First-principles data

Formula; Symmetry; Case; experiment; Theory; Remark; Result
ZnMg3O4; R-3m; -; -; DFT (PBEsol); without LO-TO splitting; highest Γ-point phonon frequency 649 cm^-1
In6Sb5N; P31m; -3.6% (0001) biaxial strain; -; DFT (PBEsol); -; "electronic DOS in a window of about ±0.4 eV centered on the Fermi energy 0.156 states/eV per atom; elastic strain energy 27.11 meV atom⁻¹; direction-averaged in-plane stress σ_ip (positive for tension) -3.981 GPa"
GaAlIn2N4; P3m1; uniaxial strain ∥ [11-20]: +0.8%; -; DFT (PBEsol); -; "cell length a 3.330 Å; c 10.93 Å; ρ 6.015 g cm⁻³; ⟨d_NN⟩ 1.973 Å; shortest Al–neighbor distance in the first coordination shell 1.867 Å; maximum distance from Al to its first-shell neighbors 2.003 Å"
MoHfN2; P-6m2; -; -; TPSS; doubtful: it includes the strain energy of another functional's geometry; E_f -0.91 eV/atom
SiSn; P6_3mc; -0.5% (0001) biaxial strain; -; DFT (PBE); -; min. optical phonon freq. at Γ (imag. as negative) 47.43 cm^-1
TiPbSr2O6; I4/m; -; -; DFT-LDA; doubtful; harmonic mean of the directional hole effective masses 2.361 mₑ
trigonal Se; P3221; -; highest zone-centre phonon 237 cm⁻¹ (Raman-active A1 mode); DFT (PBEsol); without LO-TO splitting; highest Γ-point phonon frequency 201 cm^-1
Au2Rb2I3Cl3; Fmm2; keeping the Cs2Au2I3Cl3 lattice; -; DFT (PBE); -; "⟨d_NN⟩ 2.730 Å; Rb-site bond length averaged over the 12 nearest neighbours 4.153 Å"
Na3CoNiO4; Cmcm; -; -; PBE+U; -; net spin moment 0.22 Bohr magnetons per atom
KAgTe; P4/nmm; -; -; RPBE; -; calculated minimum direct band gap 0.994 eV
MoRu2Si6; Immm; -; -; DFT (PBE); -; E_f -0.34 eV/atom
VRuO4; P-42_1m; -; -; DFT (PBE); -; cell volume per atom 10.2 Å3/atom
Ag3IBr2; P-3m1; -; -; HSE06@PBE; -; calculated minimum direct band gap 1.837 eV
Cd6S3SeTe2; P3m1; -; -; PET-OMAD-S (machine-learned potential); without LO-TO splitting; highest Γ-point phonon frequency 284 cm^-1
Y2PF3; Cmmm; 2 GPa; -; GLLB-SC; doubtful; harmonic mean of the directional hole effective masses 2.999 mₑ
antifluorite Li2S; Fm-3m; +3.6% (110) biaxial strain; -; GW (G0W0@LDA); -; calculated VBM–CBM gap 5.01 eV